First-principles data

Compound  Symmetry  Case  Functional  Remark  Result  measured
moissanite-6H (SiC)  -  strained +3.6% in shear between [11-20] and [1-100]  DFT-HSE06  -  calculated band gap 2.60 eV  unstrained SiC (6H, P63mc): band gap 3.0 eV (UV-Vis-NIR transmission)
CuInW<sub>2</sub>S<sub>8</sub>  C2/c  -  DFT-r2SCAN  doubtful: it includes the strain energy of another functional's geometry  formation energy -0.46 eV per atom  -
CO<sub>2</sub>-III  Cmce  (010) plane strained biaxially by +2.25%  rVV10  without LO-TO splitting  highest zone-center phonon frequency 2294 cm⁻¹  CO2 (alpha-CO2 (cubic), Pa-3): highest zone-centre phonon 2344 cm⁻¹ (film, 65 K, infrared transmission spectroscopy)
Ti<sub>4</sub>RuFe<sub>3</sub>  I4/mmm  (001) plane strained biaxially by -0.75%  DFT-r2SCAN  -  density of states within about 0.4 eV of the Fermi level 0.308 states/eV per atom; energy relative to the unstrained cell 2.570 meV/atom; mean in-plane stress, positive in tension -3.562 GPa  -
Y2O  P-3m1  on the lattice of Sc2O  WC  -  calculated band gap 0.00 eV  -
alpha-NiS  P6<sub>3</sub>/mmc  -  rSCAN  -  density of states within about 0.2 eV of the Fermi level 0.629 states/eV per atom  -
CaAl<sub>2</sub>SiO<sub>6</sub>  Cc  -  DFT-PBEsol  -  volume 10.6 Å³ per atom  -
ZrTiSi  P-62m  -  SevenNet-l3i5 (machine-learned potential)  -  bulk modulus 131 GPa  -
LuAgTeSe  P2/m  -  DFT-HSE06  -  calculated smallest direct gap 1.542 eV  -
AlGaS<sub>2</sub>Se  Cmc2<sub>1</sub>  (010) plane strained biaxially by -1.6%  PBEsol+D3(BJ)  -  hole mass (harmonic mean over directions) 1.140 m_e  -
YHfTaO<sub>6</sub>  P-31c  -  vdW-DF-cx  -  calculated band gap 4.06 eV  -
fcc Co  -  -  DFT-PBEsol  -  density 9.416 g/cm³; mean distance to the nearest neighbour 2.450 Å; lattice constant a 3.464 Å; mean distance from the Co site to its 12 nearest neighbours 2.450 Å  density 8.8 g/cm³ (fcc, 298 K), a = 3.552 Å (α, fcc, phase stable above 400 C)
CoPt<sub>2</sub>Cu  P4/mmm  -  SevenNet-0 (machine-learned potential)  -  elastic constant C44 64.56 GPa; Poisson's ratio (Hill average) 0.366; longitudinal speed of sound in a polycrystal 3.994 km/s; transverse speed of sound in a polycrystal 1.838 km/s; elastic Debye temperature 256.9 K  -
Se  Cmme  at 4.5 GPa  r²SCAN+D3(BJ)  doubtful: the cell's symmetry or starting geometry may have kept it from a lower structure  density of states within about 0.4 eV of the Fermi level 0.528 states/eV per atom  -
cubic perovskite LiTaO<sub>3</sub>  -  -  B3LYP  -  volume 12.3 Å³ per atom  LiTaO3 (R3c): volume 10.57 Å³/atom (293 K, diffraction)
WFeCo<sub>6</sub>  I4/mmm  in the unit cell of WFeIr<sub>6</sub>  DFT-r2SCAN  -  density of states within about 0.4 eV of the Fermi level 1.163 states/eV per atom; spin polarisation near the Fermi level -13.52 %; largest spin moment on one atom 3.354 μB  -
SrPtZn<sub>4</sub>  P-6m2  -  SevenNet-l3i5 (machine-learned potential)  -  lowest optical phonon at the zone centre (negative if imaginary) 64.75 cm⁻¹  -
MoMnSe<sub>4</sub>  C2/m  -  rev-vdW-DF2  -  net magnetic moment 0.31 μB per atom  -
VIn<sub>2</sub>AlO<sub>6</sub>  R3  -  CHGNet 0.3.0 (machine-learned potential)  -  elastic constant C44 51.07 GPa; Poisson's ratio (Hill average) 0.340; longitudinal speed of sound in a polycrystal 6.093 km/s; transverse speed of sound in a polycrystal 2.998 km/s; elastic Debye temperature 448.2 K  -
CdGaAsSe  R3m  in the unit cell of CdGaSbSe  DFT-r2SCAN  -  elastic constant C44 23.17 GPa; Poisson's ratio (Hill average) 0.191; longitudinal speed of sound in a polycrystal 3.688 km/s; transverse speed of sound in a polycrystal 2.280 km/s; elastic Debye temperature 244.0 K  -
In3Ga4P6As  Cm  -2.25% biaxial strain in the (100) plane  DFT-r2SCAN  -  lattice constant a 17.76 Å; lattice constant b 3.915 Å; lattice constant c 9.612 Å; density 4.736 g/cm³; mean distance to the nearest neighbour 2.382 Å; shortest distance from P to its first shell of neighbours 2.319 Å  -
C<sub>2</sub>H<sub>8</sub>MgN<sub>2</sub>O<sub>4</sub>Te<sub>2</sub>  P2<sub>1</sub>/c  at a pressure of 8 GPa  r²SCAN+rVV10  doubtful  mean electron effective mass 1.32 electron masses  -
ordered Y<sub>3</sub>RhAl<sub>2.5</sub>In<sub>0.5</sub>Ge<sub>2</sub>  Amm2  -  r²SCAN+D3(BJ)  -  formation energy -0.97 eV per atom  -
CsRbIrCl4Br2  I-4m2  +1.2% biaxial strain in the (001) plane  GAM  -  volume 32.0 Å³ per atom  -
MnGe  Pm-3m  on the lattice of MnSi  DFT-PBEsol  -  density of states within about 0.2 eV of the Fermi level 1.062 states/eV per atom; mean Fermi velocity 3.588 10⁵ m/s; largest spin moment on one atom 0.000 μB; spin polarisation near the Fermi level -53.59 %  MnGe (P213): ordered moment 1.81 μB (for Mn, in a model of a helix of constant moment, at 1.8 K, by neutron diffraction, on a powder)
wurtzite CdO  -  -  DFT-r2SCAN  -  calculated band gap 0.16 eV  CdO (Fm-3m): optical gap 2.3 eV (undoped)
TiN  P-6m2  -  MS2  -  net magnetic moment 0.35 μB per atom  -
Sc<sub>4</sub>AgCu<sub>2</sub>Zn  R-3m  -  DFT (LDA)  -  density of states within about 0.2 eV of the Fermi level 0.760 states/eV per atom  -
PdNi<sub>2</sub>Au<sub>2</sub>In  P3m1  -  SevenNet-l3i5 (machine-learned potential)  without LO-TO splitting  highest zone-center phonon frequency 198 cm⁻¹  -
Ba<sub>3</sub>Ge<sub>4</sub>  Immm  -  DFT-r2SCAN  -  volume 30.6 Å³ per atom  Ba3Ge4 (Cmmm): volume 31.12 Å³/atom (diffraction)
Ag<sub>9</sub>Au  Pmmm  -  DFT-PBEsol  -  formation energy -0.01 eV per atom  -
Pb<sub>3</sub>S<sub>2</sub>Br<sub>2</sub>  C2/m  -  DFT-PBEsol  -  formation energy -0.74 eV per atom  -